Compound, Symmetry, measured, Method, Result
Na2HgMoF4, I4/mmm, -, hybrid DFT (HSE06), calculated direct band gap 1.78 eV; D_calc 4.32 g/cm3
LuAlO3, P63cm, -, DFT (r2SCAN), atomic volume 11.2 Å3/atom
monoclinic ZrO2, P21/c, band gap = 5.5 eV, hybrid DFT (HSE06), calculated bandgap energy 5.23 eV
Li3BiO4, P2/c, -, DFT (PBE), D_calc 5.73 g/cm3; E_compound − E_competing phases -30 meV/atom; cohesive energy of the solid 4.01 eV atom⁻¹
ordered Na0.5Li0.5MgN, P21/m, -, hybrid DFT (HSE06), calculated direct band gap 1.99 eV
Ag2FeCl4, Cmmm, -, hybrid DFT (HSE06), calculated direct band gap 2.91 eV
Cs4FeS2I2, Immm, -, DFT (r2SCAN), atomic volume 43.1 Å3/atom
KAuI2, I4/mcm, -, r2SCAN+rVV10, enthalpy of formation -0.82 eV atom⁻¹